{"compound": "stannite-type copper zinc germanium selenide", "method": "r²SCAN-L", "volume [Å³ per atom]": 22.1, "measured": "volume 21.73 Å³/atom (diffraction)"}
{"compound": "FeTe2O5Br", "space_group": "P2_1/c", "method": "r²SCAN+D4", "spin moment per Fe atom [Bohr magnetons]": 3.83, "measured": "ordered moment 4.02 μB (single crystal, for Fe, amplitude of incommensurate modulated moment, combined 1.8 K and 5 K data, neutron diffraction)"}
{"compound": "GaF3 (gallium fluoride)", "space_group": "R-3c", "method": "LDA", "volume [Å³ per atom]": 10.9, "measured": "volume 11.77 Å³/atom (293 K, diffraction)"}
{"compound": "orthorhombic beryllium silicon nitride", "method": "HSE06", "volume [Å³ per atom]": 8.3, "measured": "volume 8.36 Å³/atom (diffraction)"}
{"compound": "Ir2S3 (iridium(III) sulfide)", "space_group": "Pbcn", "method": "r2SCAN", "a [Å]": 8.507, "b [Å]": 6.030, "c-axis lattice parameter [Å]": 6.172}
{"compound": "W10O29", "space_group": "P2/m", "method": "r2SCAN", "atomisation energy per atom [eV per atom]": 6.45}
{"compound": "Eu3S4 (europium(II,III) sulfide)", "space_group": "I-43d", "method": "optB88-vdW", "volume [Å³ per atom]": 22.4, "measured": "volume 20.52 Å³/atom (diffraction)"}
{"compound": "Cu2MnAl Heusler alloy", "space_group": "Fm-3m", "method": "B3LYP", "net magnetic moment μ [μB/atom]": 0.91, "measured": "saturation moment per atom 0.95 μB (moment per Mn)"}
{"compound": "rock salt europium selenide", "method": "PBEsol", "transverse optical phonon frequency at the Γ point [1/cm]": 150, "measured": "zone-centre TO phonon 127.8 cm⁻¹ (cubic, 300 K, IR measurement)"}
{"compound": "D022 TaPd3", "method": "HSE06, corrected for spin-orbit coupling", "heat of formation [eV per atom]": -0.58, "measured": "formation enthalpy -144.4 kJ/mol (direct synthesis calorimetry at 1473 K)"}
{"compound": "A15 triniobium aluminide", "method": "r²SCANh", "a [Å]": 5.170, "measured": "a = 5.186 Å (cubic)"}
{"compound": "perovskite strontium germanate", "method": "LDA", "ion-clamped dielectric constant": 4.68}